Computed values

Within r2SCAN+U shifted to the HSE06 gap, FrFe(SeO4)2 in R-3 is found to have a zero-frequency electronic refractive index of 1.75, an electronic part of the relative permittivity (ε_el) of 3.07, a 589 nm refractive index of 1.79, a long-wavelength refractive-index anisotropy of 0.011, a birefringence at a wavelength of 589 nm of 0.013 and a V_d of 27.
Within r2SCAN shifted to the HSE06 gap, KNaSO4 in P3m1 is found to have a zero-frequency electronic refractive index of 1.54, an electronic part of the relative permittivity (ε_el) of 2.36, a 589 nm refractive index of 1.55, a long-wavelength refractive-index anisotropy of 0.012, a birefringence at a wavelength of 589 nm of 0.012 and a V_d of 84. In experiments on it, the refractive index is 1.49 (powder, at 589 nm, in the basal plane, grain immersion).
Within r2SCAN+U shifted to the HSE06 gap, SrAgCoF6 in P4_2nm is found to have a zero-frequency electronic refractive index of 1.62, an electronic part of the relative permittivity (ε_el) of 2.64, a 589 nm refractive index of 1.74, a long-wavelength refractive-index anisotropy of 0.048, a birefringence at a wavelength of 589 nm of 0.106 and an optical absorption edge at 1 μm⁻¹ (direct transitions only) of 2.42 eV.
Within r2SCAN+rVV10 shifted to the HSE06 gap, RbTlMnSe2 in C2/m is found to have a zero-frequency electronic refractive index of 2.34, an electronic part of the relative permittivity (ε_el) of 5.45, a 589 nm refractive index of 2.53, a long-wavelength refractive-index anisotropy of 0.121, a birefringence at a wavelength of 589 nm of 0.203 and an optical absorption edge at 1 μm⁻¹ (direct transitions only) of 2.61 eV.
K2PtF6 in P-3m1 was studied in r2SCAN shifted to the HSE06 gap, where its zero-frequency electronic refractive index equals 1.59, its electronic part of the relative permittivity (ε_el) equals 2.51, its 589 nm refractive index equals 1.60, its long-wavelength refractive-index anisotropy equals 0.039, its birefringence at a wavelength of 589 nm equals 0.041 and its V_d equals 54. In experiments on it, the refractive index is 1.528 (powder, at 589 nm, in the basal plane, grain immersion in white light).
Within r2SCAN+rVV10 shifted to the HSE06 gap, C11H15NO5 in P-1 is found to have a zero-frequency electronic refractive index of 1.65, an electronic part of the relative permittivity (ε_el) of 2.73, a 589 nm refractive index of 1.68, a long-wavelength refractive-index anisotropy of 0.244, a birefringence at a wavelength of 589 nm of 0.280 and a V_d of 28.
SrAg2SnSeS3 in P1 was studied in r2SCAN+rVV10 shifted to the HSE06 gap, where its zero-frequency electronic refractive index equals 2.56, its electronic part of the relative permittivity (ε_el) equals 6.55, its 589 nm refractive index equals 2.83, its long-wavelength refractive-index anisotropy equals 0.224, its birefringence at a wavelength of 589 nm equals 0.359 and its optical absorption edge at 1 μm⁻¹ (direct transitions only) equals 2.25 eV.
Rb3AcU2Te6 in C2/m was studied in r2SCAN+rVV10 shifted to the HSE06 gap, where its zero-frequency electronic refractive index equals 2.44, its electronic part of the relative permittivity (ε_el) equals 5.96, its 589 nm refractive index equals 2.28, its long-wavelength refractive-index anisotropy equals 0.234, its birefringence at a wavelength of 589 nm equals 0.039 and its optical absorption edge at 1 μm⁻¹ (direct transitions only) equals 1.32 eV.